Experiment gives CuAlSe2 (I-42d) a volume of 21.54 Å³/atom (diffraction). According to r2SCAN+rVV10, chalcopyrite CuAlSe2 has a cell volume per atom of 21.4 A^3/atom. At the r2SCAN+D3 level, Heusler Pd2HfAl (Fm-3m) shows a cell volume per atom of 16.0 A^3/atom. In experiments on NiTiO3 (R-3), the volume is 10.08 Å³/atom (diffraction). According to B3LYP, ilmenite NiTiO3 (R-3) has a cell volume per atom of 10.3 A^3/atom. At the r²SCAN level, orthorhombic EuCdGeSe4 (Ama2) shows a cell volume per atom of 27.5 A^3/atom. When ZnS (F-43m) is measured, the volume is 19.84 Å³/atom (diffraction). At the DFT-LDA level, sphalerite (ZnS) shows a cell volume per atom of 18.6 A^3/atom. When OsO2 (P42/mnm) is measured, the volume is 10.75 Å³/atom (diffraction). At the revTPSS level, tetragonal OsO2 (P42/mnm) shows a cell volume per atom of 10.7 A^3/atom. According to revPBE, B1 BaO has a cell volume per atom of 22.2 A^3/atom. Measurements on Th2S3 (Pnma) find a volume of 23.61 Å³/atom (diffraction). According to OFR2, orthorhombic Th2S3 (Pnma) has a cell volume per atom of 22.8 A^3/atom. In experiments on CsLaP4O12 (P21), the volume is 16.23 Å³/atom (293 K, diffraction). According to DFT-LDA, CsLaP4O12 (P21) has a cell volume per atom of 15.8 A^3/atom. Experimentally, LiNb3O8 (P21/c) has a volume of 11.39 Å³/atom (diffraction). At the PBE+D3 level, monoclinic LiNb3O8 (P21/c) shows a cell volume per atom of 11.5 A^3/atom. In the lab, UAl3 (Pm-3m) shows a volume of 19.23 Å³/atom (diffraction). At the revPBE+D3 level, UAl3 (Pm-3m) shows a cell volume per atom of 18.5 A^3/atom. When MgH2 (P42/mnm) is measured, the volume is 10.27 Å³/atom (diffraction). At the vdW-DF-cx level, α-MgH2 (P42/mnm) shows a cell volume per atom of 10.2 A^3/atom. When CdP2 (P43212) is measured, the volume is 23.04 Å³/atom (diffraction). At the DFT-LDA level, beta-CdP2 (P43212) shows a cell volume per atom of 22.1 A^3/atom. According to GGA-PBEsol, cubic Pd2ZrSn (Fm-3m) has a cell volume per atom of 17.5 A^3/atom. Experiment gives Mn2VGa (Fm-3m) a volume of 14.15 Å³/atom (diffraction). According to BEEF-vdW, Heusler Mn2VGa (Fm-3m) has a cell volume per atom of 12.4 A^3/atom. Experimentally, LaGaO3 (Pnma) has a volume of 11.78 Å³/atom (diffraction). At the r2SCAN, at 300 K with vibrations level, orthorhombic perovskite LaGaO3 shows a cell volume per atom of 11.9 A^3/atom. When TiFe (Pm-3m) is measured, the volume is 13.18 Å³/atom (diffraction). According to r2SCAN-L, CsCl-type TiFe has a cell volume per atom of 12.8 A^3/atom. As measured, CsYHgSe3 (Cmcm) has a volume of 30.65 Å³/atom (153 K, diffraction). At the r2SCAN0 level, orthorhombic CsYHgSe3 (Cmcm) shows a cell volume per atom of 31.7 A^3/atom. When YIr2 (Fd-3m) is measured, the volume is 17.75 Å³/atom (diffraction). According to PET-OMat (a learned potential that was trained on PBE), at its own relaxed structure and not DFT's, C15 YIr2 (Fd-3m) has a cell volume per atom of 18.1 A^3/atom. Experimentally, Cs2SnI6 (Fm-3m) has a volume of 43.67 Å³/atom (293 K, diffraction). At the SCAN level, cubic Cs2SnI6 (Fm-3m) shows a cell volume per atom of 45.4 A^3/atom. Experiment gives OsTe2 (Pa-3) a volume of 21.81 Å³/atom (diffraction). According to SCAN, pyrite-type OsTe2 has a cell volume per atom of 21.7 A^3/atom. At the rVV10 level, tetragonal LaNiO2 (P4/mmm) shows a cell volume per atom of 13.6 A^3/atom. When Li2CO3 (C2/c) is measured, the volume is 9.73 Å³/atom (diffraction). According to r2SCAN+D4, zabuyelite (Li2CO3) has a cell volume per atom of 9.5 A^3/atom. In experiments on Ce2O3 (P321), the volume is 15.80 Å³/atom (diffraction). According to HSE, A-type Ce2O3 has a cell volume per atom of 15.8 A^3/atom.